Co3Hf in R-3m was studied in r²SCAN+rVV10, where its net moment equals 0.72 μB per atom. In the lab, Co3Hf (C15, Fd-3m) shows a saturation moment per atom of 0.09 μB.
CoMnSc in Imma (applied [010]–[001] shear of +1.12%) was studied in DFT-r2SCAN (remark: not the ground state), where its net moment equals 0.82 μB per atom.
MnZnSe2 in R3m (cell parameters taken from CdMnSe2) was studied in PW91, where its net moment equals 1.25 μB per atom.
AgMnO2 in Cmcm (+3% biaxial strain in the (001) plane) was studied in DFT-PBEsol, where its net moment equals 1.00 μB per atom.
Within DFT (LDA), VAuO2 in R-3m (remark: doubtful: it relaxed to a cell whose proportions differ from the given one's by over 8%) is found to have a net moment of 0.15 μB per atom.
FeRuBi2O6 in R3 was studied in r²SCAN+rVV10, where its net moment equals 0.49 μB per atom.
Within DFT (LDA), VScO2Se2 in P-6m2 (remark: doubtful) is found to have a net moment of 0.00 μB per atom.
Within r²SCAN+rVV10, Fe2EuPAs in I4mm (-2.4% [100] uniaxial strain) is found to have a net moment of 2.06 μB per atom.
CoBa2P3 in P21/c was studied in DFT-PBE, where its net moment equals 0.00 μB per atom.
Within DFT-PBE, NiPt2Co in Cmmm (+2% biaxial (010) strain at constant perpendicular cell length) is found to have a net moment of 0.89 μB per atom.
FeReAs in P-62m (P = 7.5 GPa) was studied in DFT-PBEsol, where its net moment equals 0.08 μB per atom.
Within DFT-PBE, Co16Sc6Si7 in Fm-3m is found to have a net moment of 0.18 μB per atom.
Within DFT-PBEsol, D022-ordered Ni3Cr (P = 6 GPa) is found to have a net moment of 0.27 μB per atom.
Within DFT-PBE, Ga2AgTi in Fm-3m is found to have a net moment of 0.23 μB per atom.
Within DFT (LDA), InCo4Fe2Si in R-3m is found to have a net moment of 1.33 μB per atom.
A sheet of VZrSe2Te2 (biaxially strained in plane by +1.6%) was studied in PW91, where its net moment equals 0.22 μB per atom.
Al2GaMn2Si in P4mm was studied in r²SCAN+rVV10, where its net moment equals 0.68 μB per atom.
L12 PtFe3 (P = 3 GPa) was studied in DFT-PBEsol, where its net moment equals 2.13 μB per atom. In the lab, Fe0.75Pt0.25 (Pm-3m) at ambient pressure shows a saturation moment per atom of 2.15 μB.
AlFe3B in Pm-3m (cell parameters taken from Ti3AlB) was studied in MS2, where its net moment equals 1.40 μB per atom.
Within DFT-PBE, Sn3Co6TiSi3 in P3m1 is found to have a net moment of 0.04 μB per atom.
CuCo in P-6m2 (+1.6% biaxial (10-10) strain at constant perpendicular cell length) was studied in WC, where its net moment equals 0.81 μB per atom.
Fe2Ni in P-3m1 (-1% biaxial strain in the (0001) plane) was studied in DFT-PBE, where its net moment equals 1.89 μB per atom.
Within DFT (LDA), MnGe3S2Se2 in Imm2 ((001) plane strained biaxially by -1.5%) is found to have a net moment of 0.62 μB per atom.
Within LDA (VWN), Co5Ir in C2/m is found to have a net moment of 1.20 μB per atom.
Ni2PtCo2 in R-3m was studied in r²SCAN+rVV10, where its net moment equals 1.09 μB per atom.
Ni2FeMn in Pmmm was studied in DFT-PBEsol, where its net moment equals 1.88 μB per atom.
BiInCo3Ag in P-6m2 was studied in DFT-PBE, where its net moment equals 0.59 μB per atom.
Within DFT-r2SCAN, cobalt(II) chromate in Cmcm is found to have a net moment of 0.36 μB per atom.
RuNbLaKO6 in F-43m (+1.5% [111] uniaxial strain) was studied in DFT-PBEsol (remark: doubtful), where its net moment equals 0.08 μB per atom.
VAlO3 in R-3 was studied in LAK, where its net moment equals 0.40 μB per atom.
Within DFT-PBE, FeBi2YO6 in R3 is found to have a net moment of 0.50 μB per atom.
Pt2VSe6 in P-3m1 was studied in r²SCAN+rVV10, where its net moment equals 0.15 μB per atom.